1. Sb4SSe3Te2 (space group R3m): r²SCAN+D3(BJ) electron effective mass 0.16 m_e
2. Be2Si2BiAs3 (space group C2): mTASK electron effective mass 0.28 m_e
3. wurtzite ZnTe (space group P63mc), -2% uniaxial strain along [11-20]: GLLB-SC electron effective mass 0.10 m_e [measured: unstrained ZnTe (F-43m): electron mass 0.13 m_e]
4. HfTiNi2Si2 (space group R3m), biaxially strained by -0.5% in the (0001) plane: HSE06 electron effective mass 0.57 m_e